DFT results

- orthorhombic HfZr₂NbO₈ [Pmm2], +3.6% equibiaxial strain in (001): PET-OMat-S (machine-learned potential) volume 12 Å³/atom
- monoclinic YSc₂B₃N₆ [C2]: PBEsol volume 13 Å³/atom
- monoclinic HfO₂ (hafnium oxide) [C2/m]: PBE volume 14 Å³/atom [experimental value: HfO2 (P21/c): volume = 11.53 Å³/atom (diffraction)]
- trigonal ordered MoS₁.₅Se₀.₅ [P3m1], under uniaxial strain of +1.5% in the [11̄00] direction: GFN1-xTB (tight binding) (remark: doubtful: it relaxed to a cell whose proportions differ from the given one's by over 8%) volume 19 Å³/atom
- orthorhombic CoPt₂Ni₂ [Imm2]: EAM (force field) volume 12 Å³/atom
- cubic barium titanate: PW91 volume 13 Å³/atom [experimental value: volume = 12.87 Å³/atom (diffraction)]
- CuInO3 [R3m]: PBE volume 12 Å³/atom
- tetragonal ZrO₂ (zirconia) [P4₂/nmc], external pressure of 2 GPa: PBEsol volume 11 Å³/atom [experimental value: ZrO2 (P42/nmc) at ambient pressure: volume = 11.16 Å³/atom (diffraction)]
- rhombohedral MgPbSe₂ [R3m]: PBEsol volume 32 Å³/atom
- orthorhombic PtNiGe₂ [Pmn2₁], -1% equibiaxial strain in (001): WC volume 15 Å³/atom
- rhombohedral ordered MgBeTe₀.₅Se₁.₅ [R3m]: PET-OMat-S (machine-learned potential) volume 24 Å³/atom
- rhombohedral FeNiHf₂O₆ [R3], +3% equibiaxial strain in (0001): SevenNet-0 (machine-learned potential) volume 12 Å³/atom
- triclinic TaVMoO₈ [P1], P1 site ordering, fraction of unlike pairs = 100%: PET-OMat-S (machine-learned potential) volume 14 Å³/atom
- cubic KCdI₃ [Pm3̄m]: PET-OMAD-S (machine-learned potential) volume 40 Å³/atom
- B2 RuGa [Pm3̄m]: r²SCAN volume 14 Å³/atom [experimental value: volume = 13.64 Å³/atom (diffraction)]
- triclinic As₂S₃ (arsenic trisulfide) [P1̄], under uniaxial strain of -0.75% in the [100] direction: PBE+D3(BJ) volume 24 Å³/atom [experimental value: unstrained As2S3 (P-1): volume = 24.42 Å³/atom (diffraction)]
- orthorhombic TiTaAl₂ [Pmmm], external pressure of 3 GPa: PBE volume 16 Å³/atom
- LiNbO3 [R3m]: PET-OMat-S (machine-learned potential) volume 13 Å³/atom [experimental value: LiNbO3 (R3c): volume = 10.62 Å³/atom (293 K, diffraction)]
- ZrSe2 [Fm-3m]: optB88-vdW volume 24 Å³/atom
- tetragonal Ti₂PN [P4/mmm], external pressure of 9 GPa: PBE volume 12 Å³/atom
- orthorhombic Pt₃Zn₃SnSb [Pmm2], +0.75% equibiaxial strain in (100): PET-MAD-S 1.6 (machine-learned potential) (remark: doubtful: it relaxed to a cell whose proportions differ from the given one's by over 8%) volume 17 Å³/atom
- tetragonal CeCdCuO₄ [I4mm], under uniaxial strain of +1% in the [110] direction: PBEsol volume 12 Å³/atom
- tetragonal SRO [I4/mcm]: PBEsol (remark: doubtful) volume 12 Å³/atom [experimental value: SrRuO3 (Pnma): volume = 12.08 Å³/atom (diffraction)]
- tetragonal LaBiTi₂O₆ [P4/mmm]: PET-OMat-S (machine-learned potential) volume 13 Å³/atom
- rhombohedral ordered Mg₀.₄Cd₀.₄Hg₀.₂S [R3m], under uniaxial strain of -0.75% in the [0001] direction: PBEsol volume 24 Å³/atom
- tetragonal ZnSn₃O₄ [P4mm], external pressure of 1.5 GPa: PBE+D3(BJ)+U volume 16 Å³/atom
- hexagonal Hf₄C₃Si [P6₃/mmc]: r²SCAN volume 14 Å³/atom
- rhombohedral ordered Ba₀.₅Sr₀.₅TiO₃ [R3m], +0.75% equibiaxial strain in (0001): PET-OMAD-S (machine-learned potential) volume 12 Å³/atom
- rhombohedral Ti₈C₅ [R3̄m], external pressure of 12 GPa: PET-OMat-S (machine-learned potential) volume 12 Å³/atom
- orthorhombic RuNbO₄ [Cmmm]: SevenNet-l3i5 (machine-learned potential) volume 11 Å³/atom
- orthorhombic ordered HfGe₀.₅Si₀.₅O₄ [Pmmm]: PET-OMAD-S (machine-learned potential) volume 11 Å³/atom
- Zn7S2Se5 [R3m]: Stillinger-Weber (force field) volume 22 Å³/atom